{"formula": "InGa3Te4", "sg": "I-42m", "xc": "PBE", "average volume per atom [Å^3/atom]": 29.9}
{"formula": "PbCdHgSn2S5", "sg": "I4mm", "xc": "PBE", "remark": "doubtful: the cells may differ in a second way, such as a distortion that only some of them made, so their differences needn't come from the stated change", "average volume per atom [Å^3/atom]": 24.1}
{"formula": "Au5CuSn6", "sg": "C2/m", "xc": "MACE-MPA-0 (machine-learned potential)", "average volume per atom [Å^3/atom]": 23.1}
{"formula": "Hf2N2O", "sg": "I4/mmm", "xc": "SevenNet-l3i5+D3(BJ) (machine-learned potential)", "average volume per atom [Å^3/atom]": 17.2}
{"formula": "MgZnRh4O8", "sg": "F-43m", "xc": "PBE", "average volume per atom [Å^3/atom]": 11.4}
{"formula": "Na4HF3", "sg": "Pm-3m", "xc": "rev-vdW-DF2", "average volume per atom [Å^3/atom]": 12.7}
{"formula": "NbMoReS6", "sg": "Cm", "xc": "r²SCAN+D3(BJ)", "average volume per atom [Å^3/atom]": 18.1}
{"formula": "Na2ZnGeO4", "sg": "C2/m", "xc": "SevenNet-l3i5 (machine-learned potential)", "average volume per atom [Å^3/atom]": 10.9, "experimental value": "Na2ZnGeO4 (Pc): volume = 13.26 Å³/atom (diffraction)"}
{"formula": "NiCo2Si6", "sg": "P-3m1", "xc": "PBEsol", "average volume per atom [Å^3/atom]": 12.7}
{"formula": "Cs2PbCdBr3Cl3", "sg": "Pmmm", "xc": "SevenNet-0 (machine-learned potential)", "average volume per atom [Å^3/atom]": 36.7}
{"formula": "HfRhGe", "sg": "P-62m", "xc": "r2SCAN", "average volume per atom [Å^3/atom]": 16.4}
{"formula": "Ca3MgSe4", "sg": "Pm-3m", "xc": "r2SCAN", "average volume per atom [Å^3/atom]": 25.0}
{"formula": "YInAl2O6", "sg": "R32", "xc": "PBE", "average volume per atom [Å^3/atom]": 10.4}
{"formula": "Fe2Co2Ni", "sg": "C2/m", "xc": "MEAM (force field)", "average volume per atom [Å^3/atom]": 11.5}
{"formula": "vacancy-ordered layered perovskite cesium bismuth bromide", "xc": "PBEsol", "average volume per atom [Å^3/atom]": 38.0, "experimental value": "volume = 38.79 Å³/atom (diffraction)"}
{"formula": "BiSbSeTe2", "sg": "R3m", "xc": "PET-OMat-S+D3(BJ) (machine-learned potential)", "average volume per atom [Å^3/atom]": 30.6}